Computed values

crystal  symmetry  system  theory  result  experiment
SnMn3  P63/mmc  +3.6% shear strain between [0001] and [1-100]  PBEsol  computed band gap 0.0 eV  -
RuCu3F7  Cm  -  SevenNet-l3i5 (machine-learned potential)  bulk modulus 18 GPa  -
Si (elemental silicon)  C2/m  +3.6% biaxial strain in the (010) plane  GFN1-xTB (tight binding)  volume 24 Å³ per atom  unstrained Si (Fd-3m): volume = 20.02 Å³/atom (diffraction)
SnGeTe3  P-31m  -3% biaxial strain in the (0001) plane  r²SCAN+rVV10  lattice constant a 6.950 Å; lattice constant c 7.385 Å; density 6.173 g/cm³; mean distance to the nearest neighbour 2.637 Å; shortest distance from Sn to its first shell of neighbours 3.051 Å; longest distance from Sn to its first shell of neighbours 3.051 Å  -